Crystal & Symmetry & Theory & Remark & ω$_{max}$(Γ) [cm^-1] & measured \\
\hline
rhombohedral LaOPZn & R$\bar{3}$m & r²SCAN & without LO-TO splitting & 417 & - \\
cubic NiSb$_2$ & Fm$\bar{3}$m & optB88-vdW & without LO-TO splitting & 123 & - \\
cubic Co$_3$Pt & Pm$\bar{3}$m & PET-OMat-S (machine-learned potential) & without LO-TO splitting & 215 & - \\
tetragonal ordered Mg$_{0.2}$Zn$_{0.8}$S$_{0.2}$Te$_{0.8}$ & I$\bar{4}$ & r²SCAN & without LO-TO splitting & 278 & - \\
Rb5AuI4 & I4/mmm & r²SCAN & without LO-TO splitting & 91 & - \\
monoclinic Ba$_3$F$_3$N & P2$_1$/m & PBEsol & without LO-TO splitting & 374 & - \\
chalcopyrite P$_2$SiZn & I$\bar{4}$2d & r²SCAN & without LO-TO splitting & 487 & highest zone-centre phonon 494 cm⁻¹ (optical phonon spectroscopy) \\
Cu6InSb & P-6m2 & PBEsol & without LO-TO splitting & 224 & - \\